compound	space group	system	method	remark	result	experiment
tetragonal MgScAu2	P4/mmm, tetragonal	-	PBEsol	-	polycrystalline longitudinal sound velocity 3.702 km s⁻¹; vt (polycrystal) 1.836 km s⁻¹; ΘD (elastic) 233.2 K	-
hexagonal In	P6_3/mmc, hexagonal	P63/mmc starting geometry	PBEsol	-	cell volume per atom 26 Å^3/atom	In (I4/mmm): volume = 25.49 Å³/atom (diffraction)
orthorhombic Ba2Ir2Zn	Immm, orthorhombic	-	PBEsol	-	lowest optical-branch frequency at the BZ center (negative for an imaginary mode) 41.66 cm^-1; electron-phonon coupling parameter 0.914; electron MFP at 300 K 4.238 nm	-
orthorhombic Ti3MoN2	Imm2, orthorhombic	-	PBEsol	-	computed energy gap 0.0 eV	-
orthorhombic BaSrMn2Sn2Sb2	Amm2, orthorhombic	-	MACE-MPA-0 (machine-learned potential)	-	K0 43 GPa	-
hexagonal ordered Mg0.5Zn0.5O	P-6m2, hexagonal	at 3 GPa	GW (G₀W₀@PBE)	-	computed direct gap Eg,dir 3.884 eV	Mg0.5Zn0.5O (alloy, P63mc): band gap = 4.5 eV (film)
Cd4S2SeTe	I-4	-	PBEsol	doubtful	ε(0) 11	-
GaAlNSb	P3m1	-	r2SCAN-L	-	cell volume per atom 18 Å^3/atom	-
trigonal BaLaPd2P2	P-3m1, trigonal	-	MS0	-	computed energy gap 0.0 eV	-
tetragonal VCuAl	I4mm, tetragonal	-	MS1	-	cell volume per atom 13 Å^3/atom	-
orthorhombic HfRhPdCu	Pmmm, orthorhombic	-	PET-OMat-S (machine-learned potential)	-	K0 178 GPa	-
cubic V	Pm-3n, cubic	-	PET-OMAD-S (machine-learned potential)	-	structural energy difference ΔE relative to the bcc phase 27.97 meV/atom	-
tetragonal SiSe2	I-42d, tetragonal	+1.2% equibiaxial strain in (001)	PBEsol	without LO-TO splitting	highest phonon wavenumber at q = 0 (without LO–TO splitting) 443 cm^-1	unstrained SiSe2 (bulk chain structure of edge-sharing tetrahedra, Ibam): highest zone-centre phonon = 515 cm⁻¹ (Raman)
Y4VP2Se	P2/m	-	r2SCAN	-	mass density 4.710 g/cc; average nearest-neighbor distance 2.827 Å; a-axis length 7.094 Å; lattice parameter b 4.001 Å; unit-cell parameter c 7.140 Å; angle β between the conventional lattice vectors a and c 107.7 degrees	-
triclinic SrAs2Se3S	P1, triclinic	-	PBEsol	-	polycrystalline longitudinal sound velocity 2.665 km s⁻¹; vt (polycrystal) 1.301 km s⁻¹; ΘD (elastic) 144.6 K	-
gamma-Mg2GeO4	-	under uniaxial strain of +2.4% in the [001] direction	HSE06	-	computed energy gap 5.1 eV	Mg2GeO4 (spinel, Fd-3m): optical gap = 5.1 eV (film, spectroscopic ellipsometry)
montroydite (HgO)	Pnma, orthorhombic	-2% equibiaxial strain in (001)	r2SCAN	-	computed direct gap Eg,dir 2.007 eV	-
cubic LiTaOsSi	F-43m, cubic	-	WC	-	K0 211 GPa	-
orthorhombic TiTaWAl	Imm2, orthorhombic	-	SevenNet-0 (machine-learned potential)	-	cell volume per atom 16 Å^3/atom	-
orthorhombic InGa2AlSb2As2	Amm2, orthorhombic	-	SCAN	doubtful: it includes the strain energy of another functional's geometry	energy of mixing ΔE_mix (reference states: InGa2AlSb4 and InGa2AlAs4, both in space group Amm2) 31.78 meV/atom	-
AgTeF6	Fm-3m	-	PBEsol	-	cell volume per atom 20 Å^3/atom	-
monoclinic MgCdTeS	Cm, monoclinic	-	PBEsol	doubtful	one-third of the trace of the high-frequency dielectric tensor 6.264; zero-frequency electronic refractive index (directional average) 2.503	-
trigonal InB3N3As	P3m1, trigonal	-	PET-OMAD-S (machine-learned potential)	-	C11 313.6 GPa; C12 87.06 GPa; C13 4.64 GPa; C33 2.70 GPa; C44 -0.38 GPa	-
cubic Hf3SiC	Pm-3m, cubic	-	HSE06	doubtful: it includes the strain energy of another functional's geometry	formation enthalpy -0.4 eV per atom	-